At the PBEsol+DMFT level, Ba₄CuAgAu₂O₈ (#139) shows a largest persistent d-electron local moment in the paramagnet of 0.087 μB, a largest unscreened (instantaneous) d-shell local moment of 0.793 μB and an effective mass enhancement of 1.014.

At the PET-OMAD-S+D3(BJ) (machine-learned potential) level, C₁₈H₁₀Cl₂N₂O₄ (#14) shows a volume per atom of 9.9 Å3/atom. When it is measured, the volume is 10.73 Å³/atom (300 K, diffraction).

According to SevenNet-l3i5 (machine-learned potential), Ni₂PtAl₅ (#44) has a volume per atom of 13.7 Å3/atom.

At the PET-OMAD-S+D3(BJ) (machine-learned potential) level, Cd2Zn3Se3Te2 (Cm) shows a volume per atom of 25.8 Å3/atom.

According to PBEsol+D3, C₁₀H₁₆N₂O₃Te₄ (#15) has a calculated smallest valence-to-conduction band gap at the same k-point of 1.772 eV.

At the GFN1-xTB (tight binding) level, Be₄ZnTe₅ (#119) (remark: without LO-TO splitting) shows a highest-frequency Γ mode without LO–TO splitting of 633 cm⁻¹.

At the PBEsol+SOC level, B20 PtAl (-1.6% [001] uniaxial strain) shows a volume per atom of 14.3 Å3/atom.

According to AM05, ScLiO₂ (#194) has a volume per atom of 12.5 Å3/atom.